DFT results

Calculations on Zn3Hg2MgTe6 [P3m1, #156] with DFT-HSE06 yield a cell length a of 4.472 Å, a unit cell dimension c of 22.09 Å, a crystal density of 6.023 g/cm³ and a nearest-neighbor distance averaged over all atoms of 2.714 Å.
Calculations on Ag3Co4 [R-3m, #166] with DFT-r2SCAN yield a cell length a of 2.679 Å, a unit cell dimension c of 46.27 Å, a crystal density of 9.691 g/cm³, a nearest-neighbor distance averaged over all atoms of 2.512 Å, a minimum first-shell distance around Ag of 2.679 Å and a maximum first-shell bond length around silver of 2.970 Å.
With DFT-HSE06, we obtain for PbMoF6 [P312] (-1.5% uniaxial strain along [0001]) a cell length a of 5.548 Å, a unit cell dimension c of 5.310 Å, a crystal density of 4.894 g/cm³, a nearest-neighbor distance averaged over all atoms of 2.022 Å, a minimum first-shell distance around F of 1.957 Å and a maximum first-shell bond length around fluorine of 1.957 Å.
Calculations on orthorhombic BeSiN2 [Pna21] (-1.6% uniaxial strain along [010]) with DFT-PBEsol yield a cell length a of 4.994 Å, a lattice constant b of 5.652 Å, a unit cell dimension c of 4.684 Å, a crystal density of 3.271 g/cm³, a nearest-neighbor distance averaged over all atoms of 1.740 Å and a minimum first-shell distance around N of 1.739 Å. In the lab, BeSiN2 (Pna21) shows a = 4.977, b = 5.747, c = 4.674 Å (diffraction, on the paper's own axes). In the lab, unstrained BeSiN2 (Pna21) shows a density of 3.24 g/cm³ (298 K, X-ray).
Calculations on LaGeBi2 [P4/mmm, #123] with DFT-r2SCAN yield a cell length a of 4.749 Å, a unit cell dimension c of 5.029 Å, a crystal density of 9.217 g/cm³ and a nearest-neighbor distance averaged over all atoms of 3.358 Å.
With DFT-r2SCAN, we obtain for PdPt2Sb2 [R-3m] a cell length a of 4.028 Å, a unit cell dimension c of 21.29 Å, a crystal density of 12.32 g/cm³, a nearest-neighbor distance averaged over all atoms of 2.653 Å, a minimum first-shell distance around Sb of 2.620 Å and a maximum first-shell bond length around antimony of 2.813 Å.
With DFT-PBEsol, we obtain for AuCu7 [Fm-3m] a cell length a of 7.304 Å, a crystal density of 10.94 g/cm³ and a nearest-neighbor distance averaged over all atoms of 2.582 Å.
Calculations on Ti2VSi3C6 [P3m1, #156] (-2% uniaxial strain along [11-20]) with DFT-r2SCAN yield a cell length a of 3.162 Å, a unit cell dimension c of 15.91 Å, a crystal density of 3.698 g/cm³, a nearest-neighbor distance averaged over all atoms of 1.913 Å, a minimum first-shell distance around Si of 1.884 Å and a maximum first-shell bond length around silicon of 1.922 Å.
With DFT-PBEsol, we obtain for Ga4Ti2Hf [Immm, #71] a cell length a of 3.141 Å, a lattice constant b of 4.093 Å, a unit cell dimension c of 17.54 Å, a crystal density of 8.147 g/cm³ and a nearest-neighbor distance averaged over all atoms of 2.573 Å.
With DFT-PBEsol, we obtain for CoNi7 [Fm-3m] a cell length a of 6.923 Å, a crystal density of 9.404 g/cm³, a nearest-neighbor distance averaged over all atoms of 2.448 Å, a minimum first-shell distance around Co of 2.448 Å and a maximum first-shell bond length around cobalt of 2.448 Å.
Calculations on CaMn2Sb2 [P-3m1] with DFT-PBEsol (remark: not the ground state) yield a cell length a of 4.175 Å, a unit cell dimension c of 7.595 Å, a crystal density of 5.698 g/cm³, a nearest-neighbor distance averaged over all atoms of 2.702 Å, a minimum first-shell distance around Ca of 3.133 Å and a maximum first-shell bond length around calcium of 3.133 Å. Experimentally, it has a = 4.52, c = 7.456 Å (single crystal, 120 K, single-crystal XRD).
With DFT-r2SCAN, we obtain for niobium diphosphide [C2/m, #12] (-1% biaxial strain in the (010) plane) a cell length a of 8.782 Å, a lattice constant b of 3.313 Å, a unit cell dimension c of 7.482 Å, a crystal density of 5.404 g/cm³, a nearest-neighbor distance averaged over all atoms of 2.445 Å and a minimum first-shell distance around Nb of 2.562 Å. Experiment gives unstrained NbP2 (C2/m) a density of 5.392 g/cm³ (X-ray).